We ran SevenNet-0 (machine-learned potential) on cubic VCr7 (Pm-3, #200) and found that its S-wave velocity of the polycrystalline material is 2.892 km/s and its Debye temperature from elastic constants is 424.6 K.
We ran r²SCAN on hexagonal Ta4Ti3 (P6/mmm, #191) (with the lattice vectors of Ta4V3) and found that its D(E) averaged from about 0.2 eV below to about 0.2 eV above EF is 1.282 states/eV per atom.
We ran r²SCAN on trigonal CaRhO6Cl (P312, #149) (remark: without LO-TO splitting) and found that its highest phonon wavenumber at q = 0 (without LO–TO splitting) is 727 cm-1.
We ran MACE-MPA-0 (machine-learned potential) on orthorhombic SrCuZn2In (Imm2, #44) and found that its bulk modulus is 47 GPa.
We ran HSE on tetragonal Hf4CN2 (I4/mmm, #139) and found that its volume per atom is 14 Å3/atom.
When trigonal zinc sulfide (P3m1, #156) is calculated with GGA-PBEsol, the static dielectric constant ε0 is 9. When ZnS (F-43m) is measured, the static permittivity is 8.9 (300 K, oscillator fit to infrared reflectivity).
We ran HSE on hexagonal TaRuAl (P-62m, #189) and found that its computed VBM–CBM gap is 0.0 eV.
We ran HSE on orthorhombic PdSe2F (C2221, #20) and found that its D(E) averaged from about 0.2 eV below to about 0.2 eV above EF is 0.334 states/eV per atom.
When rhombohedral CSi3 (R-3m, #166) is calculated with r2SCAN+rVV10, the D(E) averaged from about 0.2 eV below to about 0.2 eV above EF is 0.179 states/eV per atom.
When BaVN3 (Cmcm) is calculated with DFT-LDA, the D(E) averaged from about 0.4 eV below to about 0.4 eV above EF is 0.224 states/eV per atom.
When cubic Zr2MoAu (Fm-3m, #225) is calculated with r²SCAN, the E_form is -0.3 eV per atom.
When monoclinic Ca2La4CoNi3 (Cm, #8) (+2% biaxial strain parallel to (001)) is calculated with GGA-PBEsol, the volume per atom is 26 Å3/atom.